Task: estimate the HSE12 result for RuCoCu2Al6 intermetallic [P3m1].
Answer: calculated band gap 0.00 eV

Q: What does HSE06 give for InS [I4/mmm] (at 0.5 GPa)?
A: The calculated band gap is 0.70 eV.
When InS (Pnnm) at ambient pressure is measured, the band gap is 1.9 eV (single crystal, 300 K, optical measurements).

Task: estimate the HSE06 result for Hg2Mn4SeTe5 [Cm] (using the Cd4Hg2SeTe5 cell parameters).
Answer: calculated band gap 0.82 eV

Q: What does HSE06 give for Pb3SnSeSTe2 [Pm] (Pm order with 20% unlike pairs) (remark: doubtful: the k-points may have missed a band edge, or a crossing of bands)?
A: The calculated band gap is 0.92 eV.

Q: What does HISS give for Mn4FePtPd4 intermetallic [P4mm] (using the Mn4FePtNi4 cell parameters)?
A: The calculated band gap is 0.00 eV.

Task: estimate the rev-vdW-DF2 result for Ac2I2Si [P-3m1] (using the Ac2SiBr2 cell parameters) (remark: doubtful: the gap is so narrow that the bands may be crossed or inverted).
Answer: calculated band gap 0.14 eV

Task: estimate the PBEsol result for Ag4Ba3CaF4Se2Te2 [I4mm] ((001) biaxial strain, ε = +2.4%).
Answer: calculated band gap 1.04 eV

Q: What does PBEsol give for zinc copper hafnium oxide (ZnCuHf2O6) [R3]?
A: The calculated band gap is 0.00 eV.

Task: estimate the HSE06 result for yttrium iron arsenide (Y6FeAs2) [P-62m].
Answer: calculated band gap 0.00 eV

Task: estimate the LDA result for S2SnTe2Zr [P-3m1].
Answer: calculated band gap 0.00 eV

Q: What does GW (G₀W₀@r2SCAN) give for Pb7SSe5Te [R3m] (+3% axial strain in the [0001] direction)?
A: The calculated band gap is 0.52 eV.

Q: What does PBEsol give for GdHO2 [P21/m]?
A: The calculated band gap is 3.11 eV.